{"compound": "monoclinic InPbSnI₇", "space_group": "Cm", "method": "PBEsol", "formation enthalpy [eV atom⁻¹]": -0.74}
{"compound": "orthorhombic MgCaSrPAs", "space_group": "Cmc2₁", "system": "at 0.5 GPa", "method": "HSE06", "lowest ω_opt(Γ) (< 0 if imaginary) [cm⁻¹]": 82.91}
{"compound": "tetragonal Ni₄Fe", "space_group": "I4/m", "expt.": "Fe0.2Ni0.8 (alloy, Fm-3m): saturation moment per atom = 1.03 μB (magnetisation)", "method": "TM", "net magnetization [μ_B/atom]": 1.07}
{"compound": "orthorhombic Nb₃CO₂", "space_group": "Amm2", "method": "HSE06", "electronic density of states near the Fermi level (within about 0.4 eV) [states/eV per atom]": 0.264}
{"compound": "tetragonal ordered In₀.₂₅Ga₀.₅Al₀.₂₅As", "space_group": "P4̄2m", "method": "mBJ", "calculated smallest direct gap [eV]": 1.385}
{"compound": "Mo2RhCo", "space_group": "Pmmm", "method": "HSE06", "lowest ω_opt(Γ) (< 0 if imaginary) [cm⁻¹]": 142.1}
{"compound": "tetragonal PbZnAg₂S₄", "space_group": "I4̄", "method": "r2SCAN", "lowest ω_opt(Γ) (< 0 if imaginary) [cm⁻¹]": 30.82, "κl,avg (300 K) [W/m·K]": 1.066, "lattice thermal conductivity κ⊥ (normal to c) at 300 K [W/m·K]": 1.107, "c-axis lattice thermal conductivity at 300 K [W/m·K]": 0.983, "κl,avg (300 K, no isotope scattering) [W/m·K]": 1.069}
{"compound": "tetragonal ZnBa₂Te₂F₂", "space_group": "P4̄m2", "method": "r2SCAN", "atomic volume [Å³ per atom]": 26.8}
{"compound": "monoclinic ordered Hg₀.₅Zn₀.₅SnTe₂", "space_group": "C2/m", "method": "r2SCAN", "D_calc [g/cm^3]": 7.323, "average nearest-neighbour interatomic distance [Å]": 2.974, "unit cell dimension a [Å]": 14.28, "unit cell dimension b [Å]": 4.306, "c [Å]": 7.617, "conventional unit-cell parameter β [degrees]": 100.9}
{"compound": "tetragonal Hf₂GeN₄", "space_group": "I4̄2d", "system": "+1.2% uniaxial strain along [001]", "method": "BEEF-vdW", "calculated band gap [eV]": 1.89}
{"compound": "orthorhombic Al₃As₂Bi", "space_group": "Imm2", "system": "on the lattice of Al3As2Sb", "method": "r2SCAN", "lowest ω_opt(Γ) (< 0 if imaginary) [cm⁻¹]": 60.91}
{"compound": "cubic Ni₅V", "space_group": "F4̄3m", "system": "on the lattice of ZrNi5", "method": "PBEsol", "calculated band gap [eV]": 0.00}
{"compound": "rhombohedral ordered NaSn₀.₅Ge₀.₅I₃", "space_group": "R3", "method": "r2SCAN", "formation enthalpy [eV atom⁻¹]": -0.96}
{"compound": "TlAlPAs", "space_group": "R3m", "method": "PET-OMAD-S (machine-learned potential)", "Voigt–Reuss–Hill shear modulus [GPa]": 29.42, "Hill-averaged Young's modulus [GPa]": 75.97, "single-crystal elastic constant C11 [GPa]": 107.2, "single-crystal elastic constant C12 [GPa]": 41.35, "single-crystal elastic constant C13 [GPa]": 32.77, "single-crystal elastic constant C33 [GPa]": 117.3}
{"compound": "CdTe (cadmium(II) telluride)", "system": "+1.6% uniaxial strain along [110], other dimensions held", "method": "r2SCAN", "lowest ω_opt(Γ) (< 0 if imaginary) [cm⁻¹]": 131.5}
{"compound": "rhombohedral Al₃In₄As₂Sb₅", "space_group": "R3m", "system": "+3% uniaxial strain along [0001]", "method": "HISS", "calculated smallest direct gap [eV]": 0.332, "strain energy per atom [meV/atom]": 8.492, "uniaxial tensile stress (negative in compression) [GPa]": 3.008}
{"compound": "orthorhombic ordered TiTaSi₀.₂₅Ge₀.₇₅", "space_group": "Amm2", "system": "-2.4% biaxial strain in the (100) plane", "method": "PBEsol", "first-shell Ge bond distance (max.) [Å]": 2.728, "(100) out-of-plane strain [%]": 1.146}
{"compound": "ceria (ceric oxide)", "system": "+1.6% uniaxial strain along [110]", "expt.": "unstrained CeO2 (fluorite, Fm-3m): smallest direct gap = 3.37 eV (powder, diffuse reflectance)", "method": "HSE06", "calculated smallest direct gap [eV]": 3.618}
{"compound": "antiperovskite SnSr₃O", "space_group": "Pm3̄m", "system": "-2.4% biaxial strain in the (001) plane", "method": "PBEsol", "atomic volume [Å³ per atom]": 25.5}
{"compound": "MgCdSn2As4", "space_group": "I-4", "method": "HSE06", "calculated band gap [eV]": 0.80}
{"compound": "Cs2TeO4", "space_group": "I4/mmm", "system": "on the lattice of Rb2TeO4", "method": "r2SCAN+D3(BJ)", "static relative permittivity": 14.2}
{"compound": "tetragonal LiAlSe₂ (lithium aluminum diselenide)", "space_group": "I4̄2d", "method": "MACE-MPA-0 (machine-learned potential)", "atomic volume [Å³ per atom]": 23.7}
{"compound": "orthorhombic ruthenium diboride", "system": "+1% biaxial strain in the (100) plane", "method": "MACE-MPA-0 (machine-learned potential)", "remark": "without LO-TO splitting", "ω_max(Γ) [cm⁻¹]": 666}
{"compound": "tetragonal K₂Cs₂OI₂", "space_group": "I4/mmm", "method": "LDA", "bulk modulus B [GPa]": 17}
{"compound": "orthorhombic Ga₄AgCuAs₂S₄", "space_group": "C222", "method": "PBEsol", "calculated band gap [eV]": 0.00}
{"compound": "CaInCl3", "space_group": "Cmcm", "method": "TASK", "me* [mₑ]": 1.46}
{"compound": "GaAl2N3", "space_group": "Imm2", "system": "at 5 GPa", "expt.": "GaAl2N3 (alloy, P63mc): refractive index = 2.176 (film, in the basal plane, prism coupling at 632.8 nm)", "method": "PBEsol+D3(BJ)", "orientationally averaged electronic relative permittivity εr,∞": 4.914, "n_avg (long-wavelength limit, mean over directions)": 2.217}
{"compound": "KHS", "space_group": "P21/m", "system": "-1.2% biaxial strain in the (001) plane", "method": "PET-OMAD-S (machine-learned potential)", "atomic volume [Å³ per atom]": 21.9}
{"compound": "orthorhombic ordered Sc₀.₅Al₀.₅N", "space_group": "Pmmn", "system": "+1.5% uniaxial strain along [100]", "method": "SevenNet-l3i5 (machine-learned potential)", "atomic volume [Å³ per atom]": 10.1}
{"compound": "CsKIn2Pb2", "space_group": "P4mm", "system": "+1.12% shear strain between [100] and [001]", "method": "MACE-MPA-0 (machine-learned potential)", "remark": "without LO-TO splitting", "ω_max(Γ) [cm⁻¹]": 103}
{"compound": "hexagonal NiRu₃", "space_group": "P6̄m2", "method": "PBEsol", "electron-phonon resistivity at 300 K [micro-ohm cm]": 10.5}
{"compound": "orthorhombic Au₃Ru", "space_group": "Cmmm", "system": "on the lattice of RuRh3", "method": "BEEF-vdW", "lowest ω_opt(Γ) (< 0 if imaginary) [cm⁻¹]": 88.28}